Simulation summary

At the PET-OMAD-S (machine-learned potential) level, Ba2In5Ga3 [P-4m2] shows a volume of 26 Å³/atom.

According to HSE06, La4Ru4AlGa [C2] has a volume of 22 Å³/atom.

At the PET-MAD-S 1.6 (machine-learned potential) level, Ba2RhPdGa [P4/nmm] shows a volume of 30 Å³/atom.

At the PET-OMat-S (machine-learned potential) level, YbCsS2 [R-3m, No. 166] shows a volume of 28 Å³/atom.

At the PET-OMat-S+D3(BJ) (machine-learned potential) level, ZrHfS2Se2 [P2_1/m, No. 11] shows a volume of 23 Å³/atom.

According to rVV10, Pt3V2S3Se7 [Cm, No. 8] has a volume of 21 Å³/atom.

According to PBEsol, Al2Ga5InP2As6 [Fmm2, No. 42] has a volume of 23 Å³/atom.

At the HSEsol level, BiSc2SbS4 [C2, No. 5] shows a volume of 23 Å³/atom.

According to rVV10, SnSbTe3 [P2_1/m, No. 11] has a volume of 34 Å³/atom.

At the PBEsol level, In4Ti2Dy [I4/mmm, No. 139] shows a volume of 21 Å³/atom.

According to r²SCAN+D3(BJ)-ATM+SOC, Pt3SnS8 [P-3m1, No. 164] has a volume of 20 Å³/atom.

At the PBEsol level, Cr4GeC2As [P-6m2, No. 187] shows a volume of 11 Å³/atom.

According to r2SCAN, Mo5W4Zr [P4/mmm, No. 123] has a volume of 16 Å³/atom.

According to PBEsol, Zn2Au2PdNi3 [Fmmm, No. 69] has a volume of 13 Å³/atom.

According to r2SCAN, Ni2Ta5Ti [P-4m2, No. 115] has a volume of 16 Å³/atom.

According to r2SCAN, FeMo2Ta3 [P4/mmm, No. 123] has a volume of 16 Å³/atom.

At the PBEsol level, In2Mg5Sr [Immm, No. 71] (remark: doubtful: it relaxed to a cell whose proportions differ from the given one's by over 8%) shows a volume of 26 Å³/atom.

According to r2SCAN, SnAg2SeTe2 [Cmc2_1, No. 36] has a volume of 32 Å³/atom.

At the PET-MAD-S 1.6 (machine-learned potential) level, Ga3InBNP4 [Cm, No. 8] shows a volume of 17 Å³/atom.

According to MACE-MPA-0 (machine-learned potential), Ag4Sr [Fmmm, No. 69] has a volume of 24 Å³/atom.

At the r2SCAN level, Zn2GeO4 [R-3] shows a volume of 13 Å³/atom. When it is measured, the volume is 13.41 Å³/atom (diffraction).

According to PBEsol, Sn5Ag6Ca3Si [Fmm2, No. 42] has a volume of 23 Å³/atom.

According to PET-OMat-S (machine-learned potential), SnIn2Au4Sb [Pmm2, No. 25] has a volume of 22 Å³/atom.

According to r2SCAN, PbGe5SSe5 [Pm, No. 6] has a volume of 24 Å³/atom.

According to r2SCAN, Zr8N2O3 [C2/m, No. 12] has a volume of 15 Å³/atom.

According to PET-OMat-S (machine-learned potential), Ir6ZrHfGe8 [Cm, No. 8] has a volume of 17 Å³/atom.

According to PBEsol, Al3PAs2 [C2/m, No. 12] has a volume of 17 Å³/atom.

At the r²SCAN+D3(BJ) level, ordered Hf0.75Ti0.25Se2 [P-3m1, No. 164] shows a volume of 24 Å³/atom.

At the PBEsol level, Ni2AgCuBa2F12 [C2, No. 5] shows a volume of 16 Å³/atom.

According to r2SCAN, Ag8Ge [I4/mmm, No. 139] has a volume of 17 Å³/atom.

At the r2SCAN level, InCuTe2 [R3m, No. 160] shows a volume of 30 Å³/atom. In the lab, InCuTe2 (I-42d) shows a volume of 29.33 Å³/atom (diffraction).

According to r²SCAN+rVV10, Ni2MgSi2 [I4/mmm, No. 139] has a volume of 14 Å³/atom.